[WC] CsZn4N2As [P4/mmm]: volume per atom = 17.1 A^3/atom
[DFT-LDA] Pb2Sn2SSe3 [P4mm]: volume per atom = 25.8 A^3/atom
[GGA-PBEsol] Ni2CoAl4 [R-3m]: volume per atom = 14.3 A^3/atom
[r²SCAN] MgCdHg2Te4 [P3m1]: volume per atom = 35.1 A^3/atom
[r²SCAN] Zr6PdBi2 [P-62m]: volume per atom = 22.8 A^3/atom
[r²SCAN] In3GaP4O16 [C2]: volume per atom = 9.5 A^3/atom
[GGA-PBEsol] NaAlZr2O6 [Pmm2]: volume per atom = 13.3 A^3/atom
[r2SCAN+D3(BJ)] C6HCl2N3O6 [C2], at 1.5 GPa: volume per atom = 12.3 A^3/atom
[PET-OMat-S (machine-learned potential)] TiCo2PtAl2 [Amm2]: volume per atom = 13.3 A^3/atom
[r²SCAN] V5In [Cmmm]: volume per atom = 14.5 A^3/atom
[GGA-PBEsol] Zr2Mo3WO16 [P1], ε_biax = -0.5% in the (001) plane: volume per atom = 12.8 A^3/atom
[DFT-LDA] Ta2WVS8 [Imm2]: volume per atom = 17.2 A^3/atom
[HSE] Ag2CdSiSTe3 [Cm], Cm atomic arrangement with 50% mixed pairs: volume per atom = 29.4 A^3/atom
[r²SCAN] Ga7P6Sb [R3m]: volume per atom = 21.4 A^3/atom
[r²SCAN] VMn2Sn [P4/mmm] (remark: doubtful): volume per atom = 16.4 A^3/atom
[vdW-DF2] cerium fluorosulfide [P4/nmm]: volume per atom = 19.8 A^3/atom; vs observed: volume 18.45 Å³/atom (diffraction)
[SCAN+rVV10] LaIn2 [P6/mmm]: volume per atom = 27.8 A^3/atom
[MACE-MPA-0+D3(BJ) (machine-learned potential)] stannite-type CZTS, uniaxial strain ∥ [110]: +2.25%: volume per atom = 19.7 A^3/atom; vs observed: unstrained Cu2ZnSnS4 (I-4): volume 20.02 Å³/atom (293 K, diffraction)
[GGA-PBEsol] Co6N [P-31m], spins antiparallel between neighbouring (0001) planes: volume per atom = 9.6 A^3/atom
[HSE] Be2Sn2P3As [C2]: volume per atom = 20.2 A^3/atom
[GGA-PBEsol] SiIn [I-4m2]: volume per atom = 20.5 A^3/atom
[HSE] LaYGeN2O2 [P3m1]: volume per atom = 16.9 A^3/atom
[HSE] Mg4Pd3Zn [R-3m]: volume per atom = 16.3 A^3/atom
[GGA-PBEsol] Pb4Cu4TeSSe4 [P-1], ε_biax = -2.4% in the (100) plane: volume per atom = 22.3 A^3/atom
[PET-OMat-S (machine-learned potential)] silver aluminum sulfide [P3m1], uniaxial strain ∥ [11-20]: -1% (remark: doubtful: this method may have relaxed the cell to another structure than the given one): volume per atom = 18.7 A^3/atom; vs observed: unstrained AgAlS2 (P3m1): volume 18.14 Å³/atom (diffraction)
[GGA-PBEsol] Ga7N3Sb2As2 [P1]: volume per atom = 18.1 A^3/atom
[r2SCAN+D3(BJ)-ATM] SrPd2Si2 [P4/nmm]: volume per atom = 18.3 A^3/atom
[GGA-PBEsol] CoCuAl12 [R-3]: volume per atom = 15.0 A^3/atom
[r²SCAN] palmierite-type barium orthovanadate, uniaxial strain ∥ [1-100]: -0.5%: volume per atom = 15.9 A^3/atom; vs observed: unstrained Ba3V2O8 (R-3m): volume 15.79 Å³/atom (diffraction)
[r2SCAN+D3(BJ)] Te2Se [P63mc], uniaxial strain ∥ [0001]: +1.5%: volume per atom = 30.6 A^3/atom
[MACE-MPA-0+D3(BJ) (machine-learned potential)] Zn2Cd2SSeTe2 [Amm2], ε_biax = -2.4% in the (001) plane: volume per atom = 27.1 A^3/atom
[PBEsol+D3(BJ)] LaFCl2 [P63/mmc] (remark: doubtful: it relaxed to a cell whose proportions differ from the given one's by over 8%): volume per atom = 21.8 A^3/atom